Simulation summary

RbNaGe₂O₅ (P2₁) | HSE | formation energy per atom -1.79 eV atom⁻¹
Hf7Ta5N18 (P3), (0001) surface | r²SCAN | E_surf 1.97 J m-2
SrSbF₇ (P-1) | r²SCAN | formation energy per atom -3.12 eV atom⁻¹
Ti₈TaW₁₁N₂₀ (Pm) | r²SCAN | formation energy per atom -1.08 eV atom⁻¹
KSr2Hf2TiON5 (P4/nmm) | HSE | computed energy gap 1.95 eV
Gd₄IrTe₃ (R-3m) | r2SCAN+rVV10 | B0 63 GPa
Y₂CoRu (Fm-3m) | r²SCAN | max. atomic moment 1.57 μ_B | net magnetization 0.00 T | absolute value of the spin polarization at EF 0.00 % | energy of the lowest non-ferromagnetic order relative to the ferromagnetic state -64 meV per magnetic atom
Ba₂Sc₂O₅ (Pbcm) | HSE | computed energy gap 4.18 eV
cubic spinel ZnIn₂O₄ | HSE | computed Eg^dir 2.97 eV
BaLu₂Te₄ (Pnma) | the study of doping limits (r2SCAN, against HSE06's band edges) | Fermi-level limit for hole doping, measured upward from the top of the valence band -0.61 eV | n-type Fermi-level limit below EC -0.84 eV
NaGaSnP2 (R3m) | r2SCAN+rVV10 | density ρ 3.90 g/cm³ | energy above the convex hull of competing phases 40 meV per atom | cohesive energy Ec 3.35 eV atom⁻¹
CsCa2La2BiFe2TiO12 (P-1) | r²SCAN (remark: the magnetic order is undecided) | magnetic moment 0.24 μB per atom
Sr₄PdO₅ (I4/m) | r2SCAN+rVV10 | max. atomic moment 1.12 μ_B | net magnetization 0.00 T | energy of the lowest non-ferromagnetic order relative to the ferromagnetic state -157 meV per magnetic atom
CeTeBr (Pnma) | r2SCAN+rVV10 | formation energy per atom -1.90 eV atom⁻¹
GeSiB₅(100) surface (C2) | r²SCAN | ionization energy 4.74 eV
KNaBa2B12Se2 (I-4m2) | r²SCAN | volume per atom 15.1 Å³/atom
SrLaAlO₄ (C2/m) | HSE | computed Eg^dir 5.01 eV | computed fundamental gap including spin–orbit effects 4.73 eV
ThCoGeN (P4/nmm) | r²SCAN | volume per atom 17.4 Å³/atom
HfPd (Pm-3m) | r²SCAN | formation energy per atom -0.60 eV atom⁻¹ [experiment: HfPd (Cmcm): formation enthalpy -134.8 kJ/mol (high-temperature mixing calorimetry at 1400 K)]
W₃Ni₄Pd₅ (Pmmm) | r²SCAN | magnetic moment 0.00 μB per atom
SbSBr(100) surface (Pnma) | r2SCAN+rVV10 | E_surf 0.23 J m-2
Cs3Pt6Sn2Ge4 (Fmmm) | r²SCAN | magnetic moment 0.00 μB per atom
Ti2VC3 (P63/mmc) | r²SCAN | magnetic moment 0.10 μB per atom
HfZr2S (P42/n), (310) surface | r²SCAN | work function Φ 3.30 eV